{"compound": "SnSi₂C₃", "space_group": "P3m1, No. 156", "method": "DFT (PBE)", "remark": "doubtful: it includes the strain energy of another functional's geometry", "ΔE_f [eV/atom]": 0.3}
{"compound": "NiAs-type AuSn", "system": "-2% uniaxial strain along [11-20]", "method": "PET-MAD-S 1.6 (machine-learned potential)", "average volume per atom [Å3/atom]": 23, "experiment": "unstrained AuSn (P63/mmc): volume 22.35 Å³/atom (diffraction)"}
{"compound": "β-BiI", "space_group": "C2/m", "system": "+2.4% biaxial strain in the (100) plane", "method": "DFT (LDA)", "E_strained − E_unstrained [meV per atom]": 4.904, "average in-plane normal stress (+ tensile, − compressive) [GPa]": 0.811}
{"compound": "Zr₂TiTaSi₈", "space_group": "P2, No. 3", "method": "DFT (PBEsol)", "average volume per atom [Å3/atom]": 15}
{"compound": "BaBeTe₂", "space_group": "R3̄m, No. 166", "method": "DFT (PBEsol)", "theoretical smallest direct gap [eV]": 0.895}
{"compound": "MoVS2Se2", "space_group": "P-6m2", "method": "PBE+D3(BJ)", "ΔE_f [eV/atom]": -0.8}
{"compound": "GeSe", "system": "sheet", "method": "DFT (LDA)", "remark": "doubtful", "CBM effective mass [m_0]": 0.12}
{"compound": "Tl₂NiSnTe₄", "space_group": "I4̄2m, No. 121", "method": "DFT (PBEsol)", "DOS near E_F (about ±0.2 eV) [states/eV per atom]": 0.809, "DOS spin polarization near E_F [%]": -15.03, "maximum atom-resolved spin moment [μ_B]": 0.292}
{"compound": "TaVCN", "space_group": "Pmm2", "system": "-1.5% uniaxial strain along [100]", "method": "DFT (PBE)", "average volume per atom [Å3/atom]": 10}
{"compound": "CdNiCl₄", "space_group": "C2/m, No. 12", "system": "+1.2% uniaxial strain along [010]", "method": "PBE0", "theoretical VBM–CBM gap [eV]": 5.1}
{"compound": "D022 NbPd₃", "space_group": "I4/mmm, No. 139", "system": "+1.2% biaxial strain in the (100) plane", "method": "DFT (PBEsol)", "average volume per atom [Å3/atom]": 15, "experiment": "unstrained NbPd3 (I4/mmm): volume 15.01 Å³/atom (diffraction)"}
{"compound": "rhombohedral BaTiO₃", "space_group": "R3m, No. 160", "system": "-1.5% uniaxial strain along [0001]", "method": "PET-OMat-S (machine-learned potential)", "E_strained − E_unstrained [meV per atom]": 1.920, "uniaxial stress σ (positive in tension) [GPa]": -3.070}
{"compound": "B₃PAs₂", "space_group": "Imm2, No. 44", "method": "DFT (r2SCAN)", "theoretical VBM–CBM gap [eV]": 1.3}
{"compound": "PbHgSeTe", "space_group": "R3m, No. 160", "method": "DFT (r2SCAN)", "a-axis lattice constant [Å]": 4.423, "cell parameter along the c axis [Å]": 21.25, "D_calc [g/cm^3]": 8.500, "nearest-neighbor distance averaged over all atoms [Å]": 2.914, "shortest bond length from Hg to its first coordination sphere [Å]": 2.872, "longest center-to-vertex distance in the Hg coordination polyhedron [Å]": 3.230}
{"compound": "ordered GaTe₀.₅S₀.₅", "space_group": "R3̄m, No. 166", "system": "+0.5% biaxial strain in the (10-10) plane", "method": "DFT (r2SCAN)", "DOS near E_F (about ±0.2 eV) [states/eV per atom]": 0.428, "avg. Fermi velocity v_F [10⁵ m/s]": 8.333, "E_strained − E_unstrained [meV per atom]": 0.352, "average in-plane normal stress (+ tensile, − compressive) [GPa]": 0.473}
{"compound": "AuInCr₄S₈", "space_group": "F4̄3m, No. 216", "method": "DFT (PBEsol)", "ΔE_f [eV/atom]": -0.6}
{"compound": "La₂NiO₄", "space_group": "Fmmm, No. 69", "method": "MACE-MPA-0 (machine-learned potential)", "average volume per atom [Å3/atom]": 14, "experiment": "La2NiO4 (Cmce): volume 13.46 Å³/atom (diffraction)"}
{"compound": "Mo₂V₂S₇Se", "space_group": "Pm, No. 6", "method": "PBE+D3(BJ)", "theoretical VBM–CBM gap [eV]": 0.0}
{"compound": "ordered GaTe₀.₅Se₀.₅", "system": "2D sheet, +0.5% biaxial strain in its plane", "method": "DFT (PBE)", "nearest-neighbor distance averaged over all atoms [Å]": 2.544, "distance between the outermost atomic planes [Å]": 4.904, "shortest bond length from Ga to its first coordination sphere [Å]": 2.476, "longest center-to-vertex distance in the Ga coordination polyhedron [Å]": 2.666}
{"compound": "GaB5N3P3", "space_group": "P-6m2", "system": "at 1 GPa", "method": "rev-vdW-DF2", "hole effective mass (harmonic mean over directions) [m_0]": 0.192}
{"compound": "Ba₂ZrTiO₆", "space_group": "P4/mmm, No. 123", "method": "LAK", "remark": "doubtful: it includes the strain energy of another functional's geometry", "ΔE_f [eV/atom]": -3.5}
{"compound": "AgGaSSe", "space_group": "P6̄m2, No. 187", "method": "r²SCAN+D4+SOC", "ΔE_f [eV/atom]": -0.2}
{"compound": "Hf₂Zr₅N₇", "space_group": "C2/m, No. 12", "system": "C2/m order with 38% unlike pairs", "method": "DFT (r2SCAN)", "theoretical VBM–CBM gap [eV]": 0.0}
{"compound": "ferroelectric orthorhombic ZrO₂", "method": "HSE06@PBE", "theoretical smallest direct gap [eV]": 6.070, "experiment": "ZrO2 (monoclinic, P21/c): smallest direct gap 5.3 eV (electron energy loss spectroscopy)"}
{"compound": "Pb2ZrTiO6", "space_group": "P4/mmm", "method": "DFT (PBEsol)", "ΔE_f [eV/atom]": -2.4}
{"compound": "RuCo₂Ni₂Si₁₀", "space_group": "R3m, No. 160", "method": "DFT (PBEsol)", "a-axis lattice constant [Å]": 3.781, "cell parameter along the c axis [Å]": 47.62, "D_calc [g/cm^3]": 5.216, "nearest-neighbor distance averaged over all atoms [Å]": 2.299, "shortest bond length from Co to its first coordination sphere [Å]": 2.240, "longest center-to-vertex distance in the Co coordination polyhedron [Å]": 2.329}
{"compound": "Mn₂Fe₅Co", "space_group": "Amm2, No. 38", "method": "PET-OMat-S (machine-learned potential)", "remark": "without LO-TO splitting", "highest-frequency Γ mode without LO–TO splitting [cm^-1]": 312}
{"compound": "CsBeCrF6", "space_group": "P21/m", "method": "DFT (r2SCAN)", "net spin moment [μB per atom]": 0.0}
{"compound": "Ru₃Zr₂N₅", "space_group": "R3̄m, No. 166", "method": "DFT (PBEsol)", "theoretical VBM–CBM gap [eV]": 0.0}
{"compound": "ordered Ta₀.₅Nb₀.₅N", "space_group": "P3̄m1, No. 164", "system": "P-3m1 order with 25% unlike pairs", "method": "DFT (PBE)", "average volume per atom [Å3/atom]": 11}
{"compound": "MoP", "space_group": "P6₃/mmc, No. 194", "system": "started as NiAs type", "method": "DFT (PBEsol)", "ΔE_f [eV/atom]": -0.7}
{"compound": "ordered GaAs₀.₇₅Sb₀.₂₅", "space_group": "R3m, No. 160", "method": "DFT (PBEsol)", "average volume per atom [Å3/atom]": 24}